First-principles data

Compound; Symmetry; Theory; Result; expt.
Sc6SbSe2S3; C2/m, No. 12; DFT (r2SCAN); "unscreened Drude plasma frequency ħω_p 3.27 eV; smallest eigenvalue of the unscreened plasma frequency tensor 2.49 eV; lowest plasmon frequency 18.53 eV; −Re(ε)/Im(ε) at a wavelength of 633 nm 0.22; solar absorptance of an opaque sample 50 %; VLT (10 nm film) 52 %"; -
Sr2Rh5Ga4; Fmmm, No. 69; DFT (r2SCAN); "unscreened Drude plasma frequency ħω_p 2.99 eV; smallest eigenvalue of the unscreened plasma frequency tensor 2.17 eV; lowest plasmon frequency 12.00 eV; −Re(ε)/Im(ε) at a wavelength of 633 nm 0.24; solar absorptance of an opaque sample 41 %; VLT (10 nm film) 36 %"; -
AgAu2Sn2; Immm, No. 71; DFT (r2SCAN); "unscreened Drude plasma frequency ħω_p 7.65 eV; smallest eigenvalue of the unscreened plasma frequency tensor 6.09 eV; lowest plasmon frequency 9.93 eV; −Re(ε)/Im(ε) at a wavelength of 633 nm 1.5; solar absorptance of an opaque sample 19 %; VLT (10 nm film) 23 %"; -
PtCuAg; I4mm, No. 107; DFT (r2SCAN); "unscreened Drude plasma frequency ħω_p 7.06 eV; smallest eigenvalue of the unscreened plasma frequency tensor 6.25 eV; −Re(ε)/Im(ε) at a wavelength of 633 nm 0.33; solar absorptance of an opaque sample 32 %; VLT (10 nm film) 25 %; bandwidth of hyperbolic dispersion 0.00 eV"; -
Mg3PtGa3; C2/m; DFT (r2SCAN); "unscreened Drude plasma frequency ħω_p 5.15 eV; smallest eigenvalue of the unscreened plasma frequency tensor 3.76 eV; lowest plasmon frequency 13.97 eV; −Re(ε)/Im(ε) at a wavelength of 633 nm 0.41; solar absorptance of an opaque sample 30 %; VLT (10 nm film) 19 %"; -
ScCoRuAl; F-43m, No. 216; DFT (r2SCAN); "unscreened Drude plasma frequency ħω_p 3.48 eV; lowest plasmon frequency 15.53 eV; −Re(ε)/Im(ε) at a wavelength of 633 nm 0.16; solar absorptance of an opaque sample 45 %; VLT (10 nm film) 32 %; average interband ε₂ between 800 and 2500 nm 36"; -
yttrium monoxide (YO); R-3m, No. 166; DFT (r2SCAN); "unscreened Drude plasma frequency ħω_p 2.09 eV; smallest eigenvalue of the unscreened plasma frequency tensor 0.74 eV; lowest plasmon frequency 3.61 eV; optical transparency window width ΔE above the plasmon 1.26 eV; solar absorptance of an opaque sample 59 %; VLT (10 nm film) 48 %"; -
A-site-ordered perovskite NaCu3Ru4O12; -; r²SCAN+U; "unscreened Drude plasma frequency ħω_p 2.72 eV; lowest plasmon frequency 1.21 eV; optical transparency window width ΔE above the plasmon 0.00 eV; solar absorptance of an opaque sample 65 %; VLT (10 nm film) 54 %; average interband ε₂ between 800 and 2500 nm 5.4"; -
BaPdSn2Si; I4mm; DFT (r2SCAN); "unscreened Drude plasma frequency ħω_p 4.44 eV; smallest eigenvalue of the unscreened plasma frequency tensor 3.89 eV; lowest plasmon frequency 12.21 eV; solar absorptance of an opaque sample 42 %; VLT (10 nm film) 20 %; bandwidth of hyperbolic dispersion 0.00 eV"; -
Ca2La2Rh3; R-3m, No. 166; DFT (r2SCAN); "unscreened Drude plasma frequency ħω_p 3.25 eV; smallest eigenvalue of the unscreened plasma frequency tensor 1.85 eV; lowest plasmon frequency 10.87 eV; −Re(ε)/Im(ε) at a wavelength of 633 nm 0.28; solar absorptance of an opaque sample 44 %; VLT (10 nm film) 34 %"; -
ScZn2Ge2; Cmcm, No. 63; DFT (r2SCAN); "unscreened Drude plasma frequency ħω_p 5.12 eV; smallest eigenvalue of the unscreened plasma frequency tensor 4.13 eV; lowest plasmon frequency 16.13 eV; −Re(ε)/Im(ε) at a wavelength of 633 nm 0.08; solar absorptance of an opaque sample 35 %; VLT (10 nm film) 14 %"; -
AuSnTe3; P-1, No. 2; r²SCAN+rVV10; "unscreened Drude plasma frequency ħω_p 2.51 eV; smallest eigenvalue of the unscreened plasma frequency tensor 0.47 eV; lowest plasmon frequency 15.40 eV; solar absorptance of an opaque sample 52 %; VLT (10 nm film) 28 %; bandwidth of hyperbolic dispersion 0.11 eV"; -
WRhPdPt; P4mm, No. 99; DFT (r2SCAN); "unscreened Drude plasma frequency ħω_p 6.96 eV; smallest eigenvalue of the unscreened plasma frequency tensor 4.30 eV; −Re(ε)/Im(ε) at a wavelength of 633 nm 0.24; solar absorptance of an opaque sample 28 %; VLT (10 nm film) 13 %; bandwidth of hyperbolic dispersion 0.00 eV"; -
ZrB12; Fm-3m; DFT (r2SCAN); "unscreened Drude plasma frequency ħω_p 6.63 eV; lowest plasmon frequency 1.97 eV; optical transparency window width ΔE above the plasmon 0.00 eV; −Re(ε)/Im(ε) at a wavelength of 633 nm 0.09; solar absorptance of an opaque sample 42 %; VLT (10 nm film) 61 %"; plasma energy = 5.5 eV (25 K, fit to reflectivity and ellipsometry)
Mg2CoB6; Pbam, No. 55; DFT (r2SCAN); "unscreened Drude plasma frequency ħω_p 2.39 eV; smallest eigenvalue of the unscreened plasma frequency tensor 1.60 eV; lowest plasmon frequency 21.23 eV; solar absorptance of an opaque sample 58 %; VLT (10 nm film) 31 %; bandwidth of hyperbolic dispersion 0.21 eV"; -
EuCoOS; P63mc, No. 186; DFT (r2SCAN); "unscreened Drude plasma frequency ħω_p 0.56 eV; lowest plasmon frequency 14.56 eV; solar absorptance of an opaque sample 77 %; VLT (10 nm film) 80 %; bandwidth of hyperbolic dispersion 0.00 eV; average interband ε₂ between 800 and 2500 nm 9.7"; -
Ni2IrSn4; R-3m, No. 166; DFT (r2SCAN); "unscreened Drude plasma frequency ħω_p 5.73 eV; smallest eigenvalue of the unscreened plasma frequency tensor 4.19 eV; lowest plasmon frequency 15.55 eV; solar absorptance of an opaque sample 41 %; VLT (10 nm film) 24 %; bandwidth of hyperbolic dispersion 0.00 eV"; -
Ba2Mg4Ga3Al; P-4m2, No. 115; DFT (r2SCAN); "unscreened Drude plasma frequency ħω_p 4.37 eV; smallest eigenvalue of the unscreened plasma frequency tensor 3.77 eV; lowest plasmon frequency 10.83 eV; solar absorptance of an opaque sample 40 %; VLT (10 nm film) 30 %; bandwidth of hyperbolic dispersion 0.00 eV"; -
Rh5Zn2SnB2; P4/mbm, No. 127; DFT (r2SCAN); "unscreened Drude plasma frequency ħω_p 2.78 eV; smallest eigenvalue of the unscreened plasma frequency tensor 2.37 eV; lowest plasmon frequency 16.30 eV; solar absorptance of an opaque sample 46 %; VLT (10 nm film) 25 %; bandwidth of hyperbolic dispersion 0.00 eV"; -
In5Ga4Sn2; C2/m, No. 12; DFT (r2SCAN); "unscreened Drude plasma frequency ħω_p 6.29 eV; smallest eigenvalue of the unscreened plasma frequency tensor 4.77 eV; lowest plasmon frequency 12.17 eV; −Re(ε)/Im(ε) at a wavelength of 633 nm 1.4; solar absorptance of an opaque sample 16 %; VLT (10 nm film) 11 %"; -
La2Au4Al3Sn; P-4m2, No. 115; DFT (r2SCAN); "unscreened Drude plasma frequency ħω_p 5.04 eV; smallest eigenvalue of the unscreened plasma frequency tensor 4.29 eV; lowest plasmon frequency 12.53 eV; −Re(ε)/Im(ε) at a wavelength of 633 nm 0.12; solar absorptance of an opaque sample 41 %; VLT (10 nm film) 26 %"; -
orthorhombic calcium ferrate(IV); -; r²SCAN+U; "unscreened Drude plasma frequency ħω_p 2.88 eV; smallest eigenvalue of the unscreened plasma frequency tensor 2.82 eV; lowest plasmon frequency 4.54 eV; optical transparency window width ΔE above the plasmon 0.00 eV; solar absorptance of an opaque sample 67 %; VLT (10 nm film) 57 %"; -
LaAgAl6; P4/mmm; DFT (r2SCAN); "unscreened Drude plasma frequency ħω_p 3.87 eV; smallest eigenvalue of the unscreened plasma frequency tensor 3.05 eV; lowest plasmon frequency 13.10 eV; solar absorptance of an opaque sample 38 %; VLT (10 nm film) 16 %; bandwidth of hyperbolic dispersion 0.00 eV"; -
MgSi; Cmcm; DFT (r2SCAN); "unscreened Drude plasma frequency ħω_p 5.78 eV; smallest eigenvalue of the unscreened plasma frequency tensor 5.13 eV; lowest plasmon frequency 15.05 eV; solar absorptance of an opaque sample 45 %; VLT (10 nm film) 34 %; bandwidth of hyperbolic dispersion 0.00 eV"; -
SrCaLa2In4; R-3m; DFT (r2SCAN); "unscreened Drude plasma frequency ħω_p 4.26 eV; lowest plasmon frequency 10.23 eV; −Re(ε)/Im(ε) at a wavelength of 633 nm 0.26; solar absorptance of an opaque sample 39 %; VLT (10 nm film) 21 %; bandwidth of hyperbolic dispersion 0.00 eV"; -
NiPdBi2; P-3m1, No. 164; DFT (r2SCAN); "unscreened Drude plasma frequency ħω_p 6.34 eV; smallest eigenvalue of the unscreened plasma frequency tensor 5.50 eV; lowest plasmon frequency 14.78 eV; −Re(ε)/Im(ε) at a wavelength of 633 nm 0.48; solar absorptance of an opaque sample 30 %; VLT (10 nm film) 22 %"; -
YPt4CuGa2; R-3m, No. 166; DFT (r2SCAN); "unscreened Drude plasma frequency ħω_p 5.01 eV; smallest eigenvalue of the unscreened plasma frequency tensor 3.15 eV; lowest plasmon frequency 13.17 eV; −Re(ε)/Im(ε) at a wavelength of 633 nm 0.32; solar absorptance of an opaque sample 36 %; VLT (10 nm film) 26 %"; -
Hf2ReRh; Fm-3m, No. 225; DFT (r2SCAN); "unscreened Drude plasma frequency ħω_p 3.04 eV; lowest plasmon frequency 14.04 eV; −Re(ε)/Im(ε) at a wavelength of 633 nm 0.07; solar absorptance of an opaque sample 43 %; VLT (10 nm film) 24 %; average interband ε₂ between 800 and 2500 nm 44"; -
Lu2Ni12P7; P-6, No. 174; DFT (r2SCAN); "unscreened Drude plasma frequency ħω_p 1.91 eV; smallest eigenvalue of the unscreened plasma frequency tensor 1.20 eV; lowest plasmon frequency 20.29 eV; −Re(ε)/Im(ε) at a wavelength of 633 nm 0.01; solar absorptance of an opaque sample 46 %; VLT (10 nm film) 33 %"; -
Pd2PtB; Pmmn, No. 59; DFT (r2SCAN); "unscreened Drude plasma frequency ħω_p 5.73 eV; smallest eigenvalue of the unscreened plasma frequency tensor 4.92 eV; lowest plasmon frequency 22.24 eV; −Re(ε)/Im(ε) at a wavelength of 633 nm 0.43; solar absorptance of an opaque sample 36 %; VLT (10 nm film) 26 %"; -
Sc4Ni2ZnGa; R-3m, No. 166; DFT (r2SCAN); "unscreened Drude plasma frequency ħω_p 4.66 eV; lowest plasmon frequency 13.63 eV; solar absorptance of an opaque sample 46 %; VLT (10 nm film) 38 %; bandwidth of hyperbolic dispersion 0.00 eV; average interband ε₂ between 800 and 2500 nm 12"; -
Pd6CuSb; P4/mmm, No. 123; DFT (r2SCAN); "unscreened Drude plasma frequency ħω_p 4.04 eV; smallest eigenvalue of the unscreened plasma frequency tensor 3.69 eV; −Re(ε)/Im(ε) at a wavelength of 633 nm 0.32; solar absorptance of an opaque sample 35 %; VLT (10 nm film) 21 %; bandwidth of hyperbolic dispersion 0.00 eV"; -